DFT results

TaPt3SSe7 (P3m1) by PBE+D3(BJ) → cell parameter a 3.676 Å, c lattice constant 20.89 Å
PdAuAg6 (P4/mmm) by r2SCAN meta-GGA → cell parameter a 4.081 Å, c lattice constant 8.154 Å
MoRu7 (Cmm2) by DFT (PBEsol) → cell parameter a 5.416 Å, b lattice parameter 8.546 Å, c lattice constant 4.684 Å
ordered Ta0.5Nb0.5P (Pmm2), Mo_{Ta}, 1 in 8 by DFT (PBEsol) → cell parameter a 3.284 Å, b lattice parameter 3.308 Å, c lattice constant 5.684 Å, average distance from the dopant site to its 6 nearest neighbors 2.490 Å, volume change per atom -0.557 %
chromium disilicide (CrSi2) (I4/mmm), Re_{Cr}, 1 in 9 by DFT (PBEsol) → cell parameter a 3.071 Å, c lattice constant 7.494 Å, average distance from the dopant site to its 10 nearest neighbors 2.536 Å, volume change per atom 1.446 %
rocksalt sodium fluoride, O_{F}, 1 in 16 by DFT (PBEsol) → cell parameter a 4.640 Å, average distance from the dopant site to its 6 nearest neighbors 2.351 Å, volume change per atom 0.797 %
β-trisilicon tetranitride, Al_{Si}, 1 in 12 by DFT (PBEsol) → cell parameter a 7.671 Å, c lattice constant 2.924 Å, average distance from the dopant site to its 4 nearest neighbors 1.833 Å, volume change per atom 1.611 %
ordered SbCl1.5I1.5 (P31m) by PBE+D3(BJ) → cell parameter a 7.126 Å, c lattice constant 6.395 Å, calculated density 4.314 g cm⁻³, average nearest-neighbor distance ⟨dNN⟩ 2.823 Å, mean interlayer d-spacing 6.396 Å
indium monoantimonide (InSb), Zn_{In}, 1 in 16 by DFT (PBE) → cell parameter a 6.604 Å, average distance from the dopant site to its 4 nearest neighbors 2.694 Å, volume change per atom -1.615 %
ZrNbO4 (P-4m2) by DFT (PBE) → cell parameter a 3.593 Å, c lattice constant 5.174 Å, calculated density 6.168 g cm⁻³, average nearest-neighbor distance ⟨dNN⟩ 2.060 Å, mean interatomic distance between niobium and its 4 nearest neighbouring atoms 2.045 Å
Mg3NH3 (Pm-3m) by DFT (PBEsol) → cell parameter a 4.189 Å
SbI3Cl8 (P-1) by PBE+D3(BJ) → cell parameter a 7.093 Å, b lattice parameter 7.114 Å, c lattice constant 7.687 Å; vs expt.: a = 7.09 Å (single crystal, single-crystal X-ray diffraction, on the paper's own axes)